We ran DFT-HSE06 on β-cristobalite SiO2 in I-42d (+4.5% biaxial strain in the (100) plane) (remark: doubtful) and found that its V/N is 17.2 A^3/atom. When unstrained SiO2 (P3221) is measured, the volume is 12.55 Å³/atom (diffraction).

We ran PET-OMat-S (machine-learned potential) on HfPdCuIn in F-43m and found that its V/N is 17.2 A^3/atom.

We ran DFT-PBEsol on Ti4Zr in I4/m and found that its electronic DOS in a window of about ±0.2 eV centered on the Fermi energy is 1.457 states/eV per atom, its Voigt–Reuss–Hill shear modulus is 36.37 GPa, its Hill Young's modulus EH is 98.18 GPa, its second-order elastic constant C11 is 150.2 GPa, its second-order elastic constant C12 is 78.07 GPa and its second-order elastic constant C13 is 97.75 GPa.

When anti-CdI2-type Ti2O (+2% uniaxial strain along [1-100]) is calculated with DFT-r2SCAN, the average lateral strain is -0.461 %.